First-principles data

chalcopyrite GaAgS2 (No. 122) by r2SCAN-L => volume 21.7 Å³ per atom [measured: volume = 21.15 Å³/atom (diffraction)]
cubic Laves phase Co2Ta by rVV10 => volume 12.9 Å³ per atom [measured: volume = 12.59 Å³/atom (diffraction)]
Li2MoO4 (R-3) by HSE06 => volume 13.6 Å³ per atom [measured: volume = 13.49 Å³/atom (150 K, diffraction)]
yellow-phase SnCsI3 (No. 62) by r2SCANh => volume 45.3 Å³ per atom [measured: volume = 43.59 Å³/atom (300 K, diffraction)]
cubic Y2O3 by B3LYP => volume 15.2 Å³ per atom [measured: volume = 14.87 Å³/atom (diffraction)]
MnNa2Ge2Se6 (No. 140) by optB86b-vdW => volume 25.8 Å³ per atom [measured: volume = 26.19 Å³/atom (153 K, diffraction)]
Y3Sc2Al3O12 (Ia-3d) by HSE06 => volume 11.7 Å³ per atom [measured: volume = 11.55 Å³/atom (diffraction)]
MgS (No. 216) by HSE06 => volume 22.7 Å³ per atom [measured: MgS (Fm-3m): volume = 17.61 Å³/atom (diffraction)]
In3Pd2 (No. 164) by optB86b-vdW => volume 20.1 Å³ per atom
tetragonal BaO2 (No. 139) by LDA => volume 15.4 Å³ per atom [measured: volume = 16.33 Å³/atom (diffraction)]
Au2Tm (No. 139) by optB86b-vdW => volume 19.9 Å³ per atom [measured: volume = 19.69 Å³/atom (diffraction)]
Cr3B4 (No. 71) by B3LYP => volume 8.7 Å³ per atom [measured: volume = 8.20 Å³/atom (diffraction)]
WNa3O4Cl (No. 129) by BEEF-vdW => volume 17.5 Å³ per atom [measured: volume = 16.83 Å³/atom (293 K, diffraction)]
InNd4SbS9 (No. 96) by AM05 => volume 23.5 Å³ per atom [measured: volume = 23.53 Å³/atom (293 K, diffraction)]
CrAg2O4 (No. 62) by r2SCAN+D4 => volume 13.5 Å³ per atom [measured: volume = 13.99 Å³/atom (diffraction)]
inyoite (CaB3O3(OH)5·4H2O) by r2SCAN => volume 8.3 Å³ per atom
o-Fe7C3 (No. 62) by revPBE => volume 9.2 Å³ per atom [measured: volume = 9.31 Å³/atom (diffraction)]
chalcopyrite ZnSiP2 (I-42d) by LAK => volume 19.4 Å³ per atom
BiCsGeS4 (No. 14) by r2SCAN => volume 29.9 Å³ per atom [measured: volume = 28.72 Å³/atom (153 K, diffraction)]
cotunnite-type BaH2 by optB88-vdW => volume 18.2 Å³ per atom [measured: volume = 18.54 Å³/atom (diffraction)]
B2 CsI by MS2 => volume 48.9 Å³ per atom [measured: volume = 47.62 Å³/atom (diffraction)]
CsHoZnTe3 (Cmcm) by vdW-DF-cx => volume 34.7 Å³ per atom [measured: volume = 35.31 Å³/atom (153 K, diffraction)]
cubic TiBr4 by vdW-DF-cx => volume 35.6 Å³ per atom [measured: volume = 35.67 Å³/atom (diffraction)]
antifluorite Na2Se (Fm-3m) by r2SCAN => volume 25.8 Å³ per atom [measured: volume = 26.31 Å³/atom (diffraction)]